Computed values

At the DFT (LDA) level, a 2D slab of Ti$_5$AlI$_2$ [I4/mmm, tetragonal] (1-layer) shows a calculated bandgap of 0.00 eV. According to DFT (r2SCAN), TiVCN (110) [P4/mmm, tetragonal] (10.4 Å slab) has a nearest-neighbor distance averaged over all atoms of 2.029 Å, an extent of the slab's atomic coordinates along the surface normal of 8.600 Å and a minimum nearest-neighbour distance of 1.919 Å. At the DFT-PBE level, Zr4MoC5 [R-3m] shows a cell parameter a of 3.278 Å and a lattice parameter c of 40.12 Å. According to DFT-PBE, a substitutional tantalum impurity at the tellurium site (Ta$_\text{Te}$) in CsLiTeO$_4$ [I$\bar{4}$, tetragonal] (site fraction 1/4) (remark: doubtful) has a substitution energy E$_{sub}$ of -4.64 eV. According to DFT-PBE, a neutral vacant lanthanum site (Va$_\text{La}$) (site 3 of 3) in La$_5$YO$_9$ [R3, rhombohedral] (calculated in a cell of 30 atoms) has a calculated width of the largest electronic gap close to E$_F$ of 4.017 eV and a calculated E$_{LUMO}$ − E$_{HOMO}$ of 0.000 eV. At the DFT (LDA) level, a 2D slab of BiSbTe$_3$ [Cm, monoclinic] (2L) shows a conduction band minimum below the vacuum level of 4.63 eV. According to DFT-PBE, Ag$_2$Al$_3$ [C2/m, monoclinic] has an atomic volume of 17.2 A^3/atom. According to DFT-PBE, bcc molybdenum (001) (12.6 Å slab) has a calculated bandgap of 0.00 eV. Measurements on bulk Mo (Im-3m) find a band gap of 0 eV (a metal, no gap). At the revPBE level, Zn$_2$BiSbN$_4$ [I$\bar{4}$m2, tetragonal] shows a N(E) within ~0.4 eV of E$_F$ of 0.205 states/eV per atom. At the DFT-PBE level, the (110) surface of chalcopyrite CuGaSe2 [I-42d] (8.0 Å film) shows a surface energy σ of 0.33 J/m^2. At the DFT-PBE level, boron monophosphide (11$\bar{2}$0) [R$\bar{3}$m, rhombohedral] (9.7 Å slab) shows a surface energy σ of 1.92 J/m^2. At the DFT-PBE level, TiCoSi (10$\bar{1}$0) [P$\bar{6}$2m, hexagonal] (15.6 Å slab) shows a calculated bandgap of 0.00 eV. At the revTPSS level, Zr$_3$CN$_2$ [P2$_1$/m, monoclinic] shows a N(E) within ~0.4 eV of E$_F$ of 0.286 states/eV per atom. At the DFT-PBEsol level, In$_3$PAsSb [P3m1, trigonal] shows a stiffness matrix element C44 of 22.15 GPa, a ν$_H$ of 0.302, an empirically predicted hardness H$_V$ of 3.715 GPa, a polycrystalline P-wave velocity of 3.994 km/s, an aggregate shear-wave velocity V$_S$ of 2.126 km/s and a Debye temperature derived from elastic moduli of 229.9 K. At the PET-MAD-S 1.6 (machine-learned potential) level, AuCuIn$_8$ [C222, orthorhombic] shows a bulk modulus B of 53 GPa. According to SCAN, Ga substituting for Si in Pt4GeSi [C2/m] (1 in 4) has a N(E) within ~0.4 eV of E$_F$ of 0.274 states/eV per atom. According to DFT-PBEsol, YSc$_4$N$_5$ (100) [C2/m, monoclinic] (9.3 Å slab) has a VBM depth below vacuum of 3.81 eV. According to HSE06@PBE, Cs$_2$HF (11$\bar{2}$0) [R$\bar{3}$m, rhombohedral] (8.8 Å slab) has a calculated smallest direct gap of 3.169 eV. At the optB88-vdW level, LiRuGa$_2$ (110) [Fm$\bar{3}$m, cubic] (10.7 Å slab) (remark: doubtful: it includes the strain energy of another functional's geometry) shows a surface energy σ of 1.08 J/m^2. According to vdW-DF-cx, a 2D slab of Hf$_2$ZrS$_4$Se$_2$ [C2/m, monoclinic] (1-layer) has a VBM depth below vacuum of 6.01 eV. At the PBEsol+D3(BJ) level, Sb$_3$AsO$_6$ [P2$_1$, monoclinic] shows a calculated bandgap of 2.87 eV. According to revPBE+D3, trimagnesium diphosphide (111) [Pn$\bar{3}$m, cubic] (10.4 Å slab) has a VBM depth below vacuum of 3.83 eV. At the DFT (r2SCAN) level, Y$_4$Hf$_2$TiSnO$_{14}$ [C2/m, monoclinic] shows a calculated bandgap of 3.55 eV. According to DFT (LDA), a substitutional copper dopant (Cu$_\text{Ni}$) in fcc nickel (site fraction 1/27) (remark: doubtful) has a total spin moment m$_s$ of the cell of 15.9 μB.